First-principles data

Calculations on Rb2Mg8YLuSb8 in C2/m with DFT (PBEsol) (remark: doubtful: the gap is so narrow that the bands may be inverted) yield a hole eff. mass (directional harmonic avg.) of 0.187 m0.
Calculations on auricupride (AuCu3) with LDA+SOC (remark: doubtful) yield a DOS at the Fermi level of 0.282 states/eV per atom and an average Fermi velocity of 7.646 10⁵ m/s.
With MACE-MPA-0 (machine-learned potential), we obtain for Hf4Al2CO in P-3m1, #164 a frequency of the lowest Γ-point optical mode (negative values denote imaginary frequencies) of 53.07 cm⁻¹.
With r2SCAN meta-GGA, we obtain for Ti3Nb2Ru5 in P2/m a cell volume per atom of 15.0 Å^3/atom.
Calculations on AlGa2P3 in I-4m2, #119 (+3% (001) biaxial strain) with HSE06@PBE yield a theoretical min. direct gap of 2.011 eV.
Calculations on β-silicon carbide (-1% (111) biaxial strain) with GW (G0W0@PBE) yield a theoretical VBM–CBM gap of 2.08 eV. Measurements on unstrained SiC (β (cubic, diamond-type), F-43m) find a band gap of 2.2 eV.
With r2SCAN meta-GGA, we obtain for CuAu-ordered copper indium sulfide ([100] axis strained uniaxially by +2%) a theoretical VBM–CBM gap of 0.26 eV. As measured, unstrained CuInS2 (I-42d) has a band gap of 1.5 eV (optical absorption and thermoreflectance).
With DFT (PBE), we obtain for KFe2S6 in Fd-3m, #227 (at 4 GPa) (remark: not the ground state) a cell volume per atom of 19.0 Å^3/atom.
With PET-OMat-S (machine-learned potential), we obtain for Sn2GeTe3 in P-3m1, #164 (-0.8% (10-10) biaxial strain) a cell volume per atom of 30.6 Å^3/atom.
Calculations on BaCo2CN in Fmmm (+3% biaxial strain in the (001) plane) with DFT-LDA yield a density of electronic states g(E) within roughly 0.2 eV on either side of the Fermi level of 0.573 states/eV per atom.
Calculations on InAlO3 in R-3c, #167 with optB86b-vdW yield a hole eff. mass (directional harmonic avg.) of 1.777 m0.
Calculations on LaPt3B in P6/mmm, #191 (-1.6% (0001) biaxial strain) with MACE-MPA-0 (machine-learned potential) yield a strain energy of 8.956 meV per atom and a half-trace of the in-plane stress tensor (compression negative) of -5.421 GPa.
With rSCAN, we obtain for In4TeSeS2 in Pm, #6 a theoretical VBM–CBM gap of 0.72 eV.
With r2SCAN meta-GGA, we obtain for ZrSnTe4 in P3m1, #156 a theoretical VBM–CBM gap of 0.00 eV.
Calculations on aluminum nitride in F-43m, #216 with TPSS yield a Poisson's ratio νH in the Hill approximation of 0.249, an empirical-model Hv of 18.30 GPa, a polycrystalline longitudinal elastic wave velocity vl of 10.60 km s⁻¹, a transverse wave speed cT in a polycrystalline solid of 6.130 km s⁻¹ and a Debye temperature from elastic wave velocities of 923.6 K. Experiment gives AlN (P63mc) a Poisson's ratio of 0.238 (ceramic, hot pressed, 1% porosity), a Vickers hardness of 1180 kgf/mm², or 11.57 GPa (ceramic, 298 K, conventionally sintered bulk, micro Vickers indentation) and a transverse speed of sound of 6.396 km/s (single crystal, average of measured single-crystal elastic constants). Experiment gives AlN (wurtzite, P63mc) a longitudinal speed of sound of 10127 m/s and a Debye temperature of 1150 K.
Calculations on zincblende indium antimonide with DFT (PBEsol) yield a shear modulus (VRH average) of 19.83 GPa, a Young's modulus (Voigt–Reuss–Hill average) of 51.53 GPa, a single-crystal elastic constant C11 of 60.58 GPa, a single-crystal elastic constant C12 of 33.90 GPa, a single-crystal elastic constant C44 of 25.87 GPa and a Poisson's ratio νH in the Hill approximation of 0.299. In experiments on it, the shear modulus is 24.2 GPa (zincblende, isotropic polycrystal average), the Young's modulus is 61.9 GPa (zincblende, isotropic polycrystal average), the C11 is 66.52 GPa, the C12 is 36.7 GPa (zincblende, 298 K), the C44 is 30.2 GPa (single crystal, 300 K) and the Poisson's ratio is 0.298 (isotropic average of measured elastic constants).
With DFT (PBE), we obtain for ScInN2 in P4/mmm, #123 ([001] axis strained uniaxially by +3%) a strain energy of 6.606 meV per atom and a uniaxial tensile stress (negative in compression) of 5.404 GPa.
With DFT (PBEsol), we obtain for Al7PAs6 in R3, #146 a formation energy per atom of -0.46 eV atom⁻¹.
With rVV10, we obtain for a sheet of PbSe (-1% uniaxial strain in its plane, at right angles to a shortest lattice vector) a valence band maximum below the vacuum level of 4.57 eV.
With DFT (PBEsol), we obtain for rutile-type zirconia in P42/mnm, #136 a ρ of 5.365 g cm⁻³, a mean NN distance of 2.097 angstrom, a unit-cell parameter a of 4.852 angstrom, a cell length c of 3.240 angstrom and a ⟨d⟩ from the Zr site to its 6 NNs of 2.098 angstrom. Experiment gives ZrO2 (phase not stated) a density of 5.8 g/cm³ (engineering ceramic).
Calculations on TlYGe2N4 in I-4, #82 (in the TlBiGe2N4 lattice) with SCAN yield a theoretical min. direct gap of 1.330 eV.
Calculations on ZrSn3S4Se4 in P3m1, #156 with LDA (VWN) (remark: doubtful: the gap is so narrow that the bands may be crossed or inverted) yield a theoretical min. direct gap of 0.686 eV.
With rev-vdW-DF2, we obtain for ZnFeSe2 in P-4m2, #115 ([001] axis strained uniaxially by -1%) a unit-cell parameter a of 3.975 angstrom, a cell length c of 5.322 angstrom, a ρ of 5.513 g cm⁻³, a mean NN distance of 2.481 angstrom, a d_min(Se–first shell) of 2.481 angstrom and a first-shell Se bond distance (max.) of 2.481 angstrom.
Calculations on PbSnSeTe in P4/mmm, #123 (+1.2% (001) biaxial strain) with WC yield a cell volume per atom of 31.3 Å^3/atom.